[BEEF-vdW] Ga2 In1 N4 Sc1 in No. 156, at 3 GPa: cell volume per atom = 13 Å³ per atom
[HISS] ordered Cd0.75Zn0.25O in No. 215, -0.5% biaxial strain in the (110) plane: cell volume per atom = 15 Å³ per atom
[PET-OMAD-S (machine-learned potential)] α-B, at 5 GPa: cell volume per atom = 7 Å³ per atom; vs experiment: B (R-3m) at ambient pressure: volume 7.32 Å³/atom (diffraction)
[r2SCAN] C1 Hf3 N3 Nb1 in No. 38: cell volume per atom = 12 Å³ per atom